Computed values

## Zn₂La₂PSbO₂ (P4mm, No. 99), +3% uniaxial strain along [100]
DFT-r2SCAN results
remark: without LO-TO splitting
highest-frequency Γ mode without LO–TO splitting: 412 cm⁻¹

## ZrTi2AgN (P4/mmm)
DFT (LDA) results
remark: without LO-TO splitting
highest-frequency Γ mode without LO–TO splitting: 657 cm⁻¹

## ZnAsTe (Pmn2₁, No. 31)
DFT-PBEsol results
remark: without LO-TO splitting
highest-frequency Γ mode without LO–TO splitting: 228 cm⁻¹

## trimagnesium dinitride (P6₃/mmc, No. 194), -1.5% biaxial strain in the (0001) plane
HSE12 results
remark: without LO-TO splitting
highest-frequency Γ mode without LO–TO splitting: 691 cm⁻¹

## ordered AgTe₀.₅S₁.₅ (Cc, No. 9)
DFT-r2SCAN results
remark: without LO-TO splitting
highest-frequency Γ mode without LO–TO splitting: 364 cm⁻¹

## IrRbS₂ (R3̄m, No. 166)
DFT-PBEsol results
remark: without LO-TO splitting
highest-frequency Γ mode without LO–TO splitting: 342 cm⁻¹

## Ba2MgO3 (Immm)
MACE-MPA-0+D3(BJ) (machine-learned potential) results
remark: without LO-TO splitting
highest-frequency Γ mode without LO–TO splitting: 404 cm⁻¹

## K2ThCu2S4 (C2/m)
DFT-r2SCAN results
remark: without LO-TO splitting
highest-frequency Γ mode without LO–TO splitting: 310 cm⁻¹

## Ti2FeIr2NiAl2 (P-4m2)
DFT-PBEsol results
remark: without LO-TO splitting
highest-frequency Γ mode without LO–TO splitting: 389 cm⁻¹

## V₂MoC₂ (R3̄m, No. 166), on the lattice of ZrV2C2
DFT-r2SCAN results
remark: without LO-TO splitting
highest-frequency Γ mode without LO–TO splitting: 576 cm⁻¹

## kesterite-type copper zinc tin sulphide, -1.5% uniaxial strain along [001]
DFT-PBEsol results
remark: without LO-TO splitting
highest-frequency Γ mode without LO–TO splitting: 340 cm⁻¹
expt.: unstrained Cu2ZnSnS4 (I-4): highest zone-centre phonon 352 cm⁻¹ (single crystal, polarised Raman scattering)

## D022 Ni₃V
DFT-PBEsol results
remark: without LO-TO splitting
highest-frequency Γ mode without LO–TO splitting: 279 cm⁻¹

## Li2HfI6 (P-31m)
rVV10 results
remark: without LO-TO splitting
highest-frequency Γ mode without LO–TO splitting: 231 cm⁻¹

## silver orthoarsenate (P4̄3n, No. 218), +1% biaxial strain in the (001) plane
DFT-PBEsol results
remark: without LO-TO splitting
highest-frequency Γ mode without LO–TO splitting: 729 cm⁻¹

## Lu₃MgN (Pm3̄m, No. 221)
DFT-r2SCAN results
remark: without LO-TO splitting
highest-frequency Γ mode without LO–TO splitting: 355 cm⁻¹

## ordered In₀.₆Ga₀.₄As₀.₂Sb₀.₈ (R3m, No. 160), -0.75% uniaxial strain along [0001]
DFT-PBEsol results
remark: without LO-TO splitting
highest-frequency Γ mode without LO–TO splitting: 237 cm⁻¹